Calculated properties

When trigonal Au1 Cu1 Zn1 (No. 156) is calculated with r2SCAN-L, the V/N is 14.7 A^3/atom.

We ran WC on tetragonal Cl2 Rb1 (No. 139) and found that its V/N is 34.5 A^3/atom.

When tetragonal In3 N1 Sb2 (No. 119) is calculated with HSE06, the V/N is 27.1 A^3/atom.

We ran EAM (force field) on rhombohedral Al3 Co1 Ta2 (No. 166) (remark: doubtful: it relaxed to a cell whose proportions differ from the given one's by over 8%) and found that its V/N is 16.0 A^3/atom.

We ran GAM on TiMoN (Imma) and found that its V/N is 12.1 A^3/atom.

When rhombohedral La2 Ru1 Zn3 (No. 166) is calculated with r²SCAN, the V/N is 19.8 A^3/atom.

Experiment gives AgAlSe2 (I-42d) a volume of 23.83 Å³/atom (diffraction). When chalcopyrite AgAlSe₂ is calculated with HSE06, the V/N is 24.8 A^3/atom.

We ran r²SCAN on tetragonal P1 Pt3 Y1 (No. 99) ((001)-plane biaxial strain: -3%) and found that its V/N is 16.7 A^3/atom.